First-principles data

At the GGA-PBEsol level, Li3ClI2 (Imm2) shows an atomic volume of 27.4 Å3/atom.

When CH7N7O4 (Pc) at ambient pressure is measured, the volume is 9.59 Å³/atom (293 K, diffraction). At the PET-OMAD-S+D3(BJ) (machine-learned potential) level, CH7N7O4 (Pc) (at 1 GPa) shows an atomic volume of 8.4 Å3/atom.

At the GGA-PBEsol level, Ag2GeSiTe4 (Aem2) shows an atomic volume of 31.0 Å3/atom.

According to PET-OMat-S (machine-learned potential), Mn4NiAl5 (P4/mmm) has an atomic volume of 13.0 Å3/atom.